Simulation summary

PET-OMat-S (machine-learned potential) gives Cd3ZnS3Te (space group P3m1) a lowest ω_opt(Γ) (< 0 if imaginary) of 26.84 1/cm.
TM predicts that cubic MnRhTe (space group F-43m, cubic) has a net magnetic moment μ of 1.34 μ_B/atom.
HSE predicts that tetragonal Ir2NiGa (space group P4/mmm, tetragonal) (remark: without LO-TO splitting) has a maximum zone-center phonon frequency (no LO-TO splitting) of 262 1/cm.
DFT-LDA gives trigonal Ca3HgZn2Te6 (space group P3m1, trigonal) a theoretical smallest direct gap of 0.582 eV.
r2SCAN+D3(BJ)+SOC predicts that Cu2CdSnSeS3 (space group Cm) has a theoretical band gap of 0.27 eV.
HSE06+D3 predicts that Al2SeSBr2 (space group P-1) (on the lattice of Al2SeSCl2) has a mean NN distance of 2.279 angstrom and a mean first-shell distance ⟨R⟩ for the Br site of 2.244 angstrom.
PBEsol+DMFT gives orthorhombic YRh2Ga2 (space group Fmmm, orthorhombic) a largest paramagnetic-state d-shell local moment at long times of 0.025 μB, a maximum short-time (τ = 0) d-shell moment of 1.183 μB and a quasiparticle mass enhancement factor m*/mb of 1.037.
r2SCAN+D3(BJ)-ATM gives RbLiGeF6 (space group P312) a me* of 0.66 m_e.
HSE gives hexagonal La2Cu2GeAl (space group P-6m2, hexagonal) (fixed La2Cu2GeSn cell) a theoretical band gap of 0.00 eV.
r2SCAN0 gives zinc-blende InP (space group F-43m) a cell volume per atom of 25.3 Å³ per atom. As measured, it has a volume of 25.41 Å³/atom (diffraction).
AM05 gives cubic perovskite KTaO3 (shear strain of +2.4% between the [110] and [001] directions) an E_strain of 2.311 meV per atom and a shear stress σs of 2.484 GPa.
GGA-PBEsol gives tetragonal Ca2CuO2F2 (space group I4/mmm, tetragonal) (remark: without LO-TO splitting) a maximum zone-center phonon frequency (no LO-TO splitting) of 687 1/cm.
HSE predicts that orthorhombic Ti4ZnPd (space group Cmmm, orthorhombic) (remark: doubtful: the average over energy may be far from the value at the Fermi level itself, and can even change the other way) has a DOS within ~0.2 eV of EF of 0.360 states/eV per atom.
PET-OMAD-S (machine-learned potential) gives tetragonal LaVO4 a C44 of 20.08 GPa, a maximum phonon frequency at Γ (simulation cell) of 842.3 1/cm, a Voigt-Reuss-Hill Poisson ratio ν_VRH of 0.286, a polycrystalline longitudinal sound velocity of 4.696 km s⁻¹, a vt (polycrystal) of 2.571 km s⁻¹ and a Debye temperature derived from elastic moduli of 342.6 K.
BEEF-vdW gives orthorhombic RuAuO3 (space group Pmmm, orthorhombic) a cell volume per atom of 12.5 Å³ per atom.
HSE12s+SOC predicts that monoclinic MoCu (space group P21/m, monoclinic) (fixed MoAg cell) (remark: doubtful) has an average Fermi velocity of 5.293 10⁵ m/s.